DFT results

According to PBEsol, chalcopyrite ZnGeAs2 in I-42d (+4.5% biaxial strain in the (001) plane) has a theoretical smallest direct gap of 0.351 eV. As measured, unstrained ZnGeAs2 (I-42d) has a band gap of 1.15 eV. At the HSE06 level, ThHf2O6 in C2/m shows a theoretical smallest direct gap of 6.787 eV. At the GW (G0W0@PBE) level, tetragonal ordered In<sub>0.5</sub>Ga<sub>0.5</sub>N in #115 shows a theoretical smallest direct gap of 0.700 eV. Experimentally, In0.5Ga0.5N (alloy, wurtzite, P63mc) has a band gap of 1.75 eV (film, 295 K, optical absorption). At the HSE06@PBE level, rhombohedral Ga<sub>7</sub>Te<sub>10</sub> in #155 (at 6 GPa) shows a theoretical smallest direct gap of 1.505 eV. At the GW (G0W0@PBE) level, rhombohedral ordered In<sub>1.5</sub>Ga<sub>0.5</sub>O<sub>3</sub> in #146 (-2.4% biaxial strain in the (0001) plane) shows a theoretical smallest direct gap of 2.969 eV. At the PBE level, In3GaP4 in Amm2 (+1.12% shear strain between [100] and [010]) shows a theoretical smallest direct gap of 0.604 eV. In experiments on In0.75Ga0.25P (P63mc), the band gap is 1.6 eV (nanostructure, 10 K, photoluminescence assigned to band-to-band emission). At the PBE level, Mg2CdZnO4 in P4/mmm (-1% biaxial strain in the (100) plane) (remark: doubtful: the gap is so narrow that the bands may be crossed or inverted) shows a theoretical smallest direct gap of 2.063 eV. At the PBEsol level, orthorhombic FeAsCl in #31 (at 2.5 GPa) shows a theoretical smallest direct gap of 0.431 eV. According to GW (G0W0@PBE), rhombohedral HfZn<sub>2</sub>SiO<sub>6</sub> in #146 has a theoretical smallest direct gap of 5.504 eV. At the LDA level, Cu2InGaO4 in Pmma (+4.5% uniaxial strain along [001]) (remark: doubtful: the gap is so narrow that the bands may be crossed or inverted) shows a theoretical smallest direct gap of 0.232 eV. At the HSE06@PBE level, cubic ordered Rb<sub>0.75</sub>Cs<sub>0.25</sub>Cl<sub>0.75</sub>I<sub>0.25</sub> in #221 shows a theoretical smallest direct gap of 5.383 eV. According to PBE, tetragonal Sn<sub>2</sub>AgLaO<sub>6</sub> in #123 (at 8 GPa) (remark: doubtful) has a theoretical smallest direct gap of 2.133 eV. According to HSE06, an atomically thin sheet of ordered TiS<sub>1.5</sub>Se<sub>0.5</sub> has a theoretical smallest direct gap of 1.210 eV. According to HSE06, hexagonal LaBr3 in P63/m has a theoretical smallest direct gap of 4.571 eV. In the lab, it shows a band gap of 5.9 eV. According to r²SCAN, Mg3Zn5S8 in Pm has a theoretical smallest direct gap of 3.152 eV. At the LDA level, rhombohedral GaInO<sub>3</sub> in #155 (+1% biaxial strain in the (0001) plane) shows a theoretical smallest direct gap of 1.763 eV. Experimentally, unstrained GaInO3 (β-Ga2O3 type, C2/m) has a band gap of 3.3 eV (approximate). According to PBEsol, trigonal TiTl<sub>2</sub>F<sub>6</sub> in #164 has a theoretical smallest direct gap of 3.816 eV. At the HSE06@PBE level, Ga3Al4PAs6 in Cm (+2% biaxial strain in the (100) plane, other dimensions held) shows a theoretical smallest direct gap of 1.504 eV. At the PBE+SOC level, trigonal ordered In<sub>0.5</sub>Al<sub>0.5</sub>P<sub>0.5</sub>As<sub>0.5</sub> in #156 shows a theoretical smallest direct gap of 0.681 eV. According to GW (G0W0@PBE), tetragonal AlGaScN<sub>3</sub> in #107 has a theoretical smallest direct gap of 1.960 eV. At the GW (G0W0@PBE) level, alpha-gallium mononitride (+0.5% biaxial strain in the (0001) plane) shows a theoretical smallest direct gap of 3.060 eV. Experimentally, unstrained GaN (hexagonal, P63mc) has a band gap of 3.4 eV. At the GW (G0W0@PBE) level, orthorhombic AlGa<sub>2</sub>As<sub>3</sub> in #44 (+1.6% biaxial strain in the (001) plane) shows a theoretical smallest direct gap of 1.450 eV. At the PBE0 level, rhombohedral BiLi<sub>3</sub>Se<sub>3</sub> in #161 shows a theoretical smallest direct gap of 3.916 eV. According to PBE0@PBE, tetragonal silver mercuric iodide (Ag<sub>2</sub>HgI<sub>4</sub>) in #82 has a theoretical smallest direct gap of 2.918 eV. When Ag2HgI4 (I-4) is measured, the band gap is 2.45 eV (nanostructure, diffuse reflectance). At the vdW-DF-C09 level, collinsite (MgCa<sub>2</sub>H<sub>4</sub>P<sub>2</sub>O<sub>10</sub>) (+2% biaxial strain in the (001) plane) shows a theoretical smallest direct gap of 5.583 eV. At the GW (G0W0@PBE) level, orthorhombic silicon(IV) selenide (SiSe<sub>2</sub>) in #72 shows a theoretical smallest direct gap of 3.136 eV. At the PBE0@PBE level, rhombohedral ordered In<sub>0.5</sub>Al<sub>0.5</sub>N in #160 shows a theoretical smallest direct gap of 2.388 eV. In experiments on In0.5Al0.5N (alloy, wurtzite, P63mc), the optical gap is 2.56 eV (film, sputtered on sapphire, degenerate n-type 10^20-10^21 cm-3, Burstein-Moss shifted). According to GW (G0W0@PBE), rhombohedral NbNaS<sub>3</sub> in #161 has a theoretical smallest direct gap of 1.451 eV. According to r²SCAN+D3(BJ), orthorhombic In<sub>3</sub>PSb<sub>2</sub> in #44 has a theoretical smallest direct gap of 0.146 eV. According to HSE06, orthorhombic BiTlO<sub>3</sub> in #57 (on the lattice of TlVO3) has a theoretical smallest direct gap of 1.703 eV. At the HSE06@PBE level, tetragonal SnZnO<sub>2</sub> in #99 shows a theoretical smallest direct gap of 2.429 eV. According to HSE06@PBE, CuAu-ordered Al<sub>0.5</sub>Ga<sub>0.5</sub>As in #115 has a theoretical smallest direct gap of 1.571 eV.